formula, space group, case, theory, remark, result, measured
L10 NiFe, "P4/mmm, #123", +1.5% isotropic strain within the (100) plane, DFT-PBEsol, -, net magnetic moment μ 1.59 μ_B/atom, "unstrained Fe0.5Ni0.5 (alloy, Fm-3m): saturation moment per atom = 1.56 μB (single crystal, 300 K, disordered, volume magnetization)"
IrMo2Al, "P4/mmm, #123", -, DFT-PBEsol, -, bulk elastic modulus 245 GPa, -
CoCuAl, "P3m1, #156", -, MACE-MPA-0 (machine-learned potential), -, bulk elastic modulus 137 GPa, -
K4PBr, "R-3m, #166", -, DFT-PBEsol, -, E_f -0.73 eV/atom, -
BN, "P-6m2, #187", -, DFT (LDA), without LO-TO splitting, highest Γ-point phonon frequency 1393 cm^-1, "BN (hexagonal, AA' stacking, P63/mmc): highest zone-centre phonon = 1366 cm⁻¹ (Raman spectroscopy)"
Ti2CuAl, "P4/mmm, #123", -, DFT-r2SCAN, -, average DOS within approximately ±0.2 eV of the Fermi level 0.540 states/eV per atom; avg. Fermi velocity v_F 4.388 10⁵ m/s; spin polarization near E_F 12.33 %; largest on-site spin moment 0.702 μB, -
HfZrSnO6, "P3m1, #156", 2.5 GPa, PET-OMat-S (machine-learned potential), -, mean atomic volume 11.0 Å³/atom, -
ordered GeS0.25Se0.75, "Pmm2, #25", 3 GPa, DFT-r2SCAN, -, theoretical minimum direct band gap 0.815 eV, -
Co4HfNbSi4, "Cmmm, #65", +0.8% isotropic strain within the (010) plane, DFT-PBE, -, average DOS within approximately ±0.2 eV of the Fermi level 0.533 states/eV per atom; E_strain 1.797 meV per atom; mean in-plane normal stress in the tension-positive convention 2.732 GPa, -
Li6AsO5Cl, "F-43m, #216", -, DFT-PBE, doubtful: it includes the strain energy of another functional's geometry, E_f -1.87 eV/atom, -
ordered Sn0.5Ge0.5Te, "R-3m, #166", "(0001) biaxial strain, ε_∥ = +1.6%, ε_⊥ = 0", DFT-r2SCAN, -, theoretical minimum direct band gap 0.408 eV, -
Ti3PdSi4, Pm, +2% biaxial strain in the (001) plane, DFT-r2SCAN, -, lattice parameter a 5.038 Å; lattice constant b 3.742 Å; lattice constant c 6.367 Å; density 5.013 g/cm³; nearest-neighbor distance averaged over all atoms 2.499 Å; shortest bond length from Pd to its first coordination sphere 2.534 Å, -